MoP [P63/mmc] by DFT (PBE) -> ΔHf -0.65 eV/atom
zinc tin oxide ZnSnO2 [P4mm] by r2SCAN+rVV10 -> direction-averaged hole mass mh (harmonic mean) 1.228 m0
thallium copper oxide TlCuO [Pmmm] by DFT (PBE) -> ΔHf -0.39 eV/atom
Zn2SSe [P3m1], P3m1-ordered, unlike-pair fraction 38% by DFT (PBE) -> ΔHf -0.74 eV/atom
lithium manganese iron oxide Li2MnFeO4 [P2], ε_[010] = +0.75%, uniaxial by DFT (PBEsol) -> computed bandgap energy 0.00 eV
marcasite-type NiSb2, -1.6% equibiaxial strain in (010) by DFT (r2SCAN) -> volume 20.6 Å³ per atom; vs experimental value: unstrained NiSb2 (Pnnm): volume 19.00 Å³/atom (diffraction)
Lu2Ge2O5 [P-3m1], external pressure of 4 GPa by DFT (r2SCAN) -> direction-averaged hole mass mh (harmonic mean) 1.478 m0
Ir2Ni2SiGe3 [Pm], +1% equibiaxial strain in (001) by DFT (PBE) -> electronic density of states near the Fermi level (within about 0.2 eV) 0.315 states/eV per atom
Cd2SSe [P3m1] by DFT (PBE) -> ΔHf -0.62 eV/atom
Ta-Al compound TaAl3 [I4/mmm] by MACE-MPA-0 (machine-learned potential) -> ΔHf -0.23 eV/atom
GaB2As2Sb [P3m1] by DFT (LDA) -> volume 17.6 Å³ per atom
scandium indium nitride Sc3In2N5 [R-3m], +1.6% equibiaxial strain in (0001) by DFT (PBEsol) -> volume 12.0 Å³ per atom